{"formula": "SrC₃", "sg": "P1̄", "xc": "r2SCAN+rVV10", "volume [Å³/atom]": 14.4}
{"formula": "GaAs", "measured": "volume 22.59 Å³/atom (diffraction)", "xc": "r2SCANh", "volume [Å³/atom]": 22.6}
{"formula": "CuCdSi3As5", "sg": "C2221", "xc": "r2SCAN+rVV10", "volume [Å³/atom]": 21.7}
{"formula": "TiN₂O₆", "sg": "P2₁", "xc": "r2SCAN+U+rVV10", "volume [Å³/atom]": 12.0}